We ran PBEsol on Rb4Cl3F in Pm-3m and found that its bulk modulus is 18 GPa.
When cubic CsK<sub>2</sub>Sb (potassium cesium antimonide) in Fm-3m (at a pressure of 1.5 GPa) is calculated with PBEsol (remark: without LO-TO splitting), the highest zone-center phonon is 122 cm⁻¹.
We ran PBE on tetragonal Al1 Rh1 Ta1 Ti1 in P4mm and found that its formation energy is -0.4 eV per atom.
We ran PBE on orthorhombic O8 Sn3 W1 in Immm (remark: doubtful: the cell and its end members may not have kept one structure) and found that its energy of mixing from SnO2 and WO2 in the P42/mnm structure is 40.00 meV/atom.
When Zr2N2S in P-3m1 (+2% biaxial strain in the (0001) plane) is calculated with PBEsol, the hole mass (harmonic mean over directions) is 0.430 m_e, the shear modulus (Hill average) is 80.35 GPa, the Young's modulus (Hill average) is 204.6 GPa, the elastic constant C11 is 252.8 GPa and the elastic constant C12 is 115.3 GPa.
We ran HSE06@PBE on trigonal Al1 Ga2 Sb3 in P3m1 and found that its theoretical band gap is 0.9 eV.
We ran MACE-MPA-0 (machine-learned potential) on NaNCO in R3m and found that its volume is 15 Å³ per atom. In the lab, NaNCO (R3m) shows a volume of 13.93 Å³/atom (diffraction).
We ran PBE on trigonal C1 W1 Zr1 in P3m1 and found that its formation energy is -0.4 eV per atom.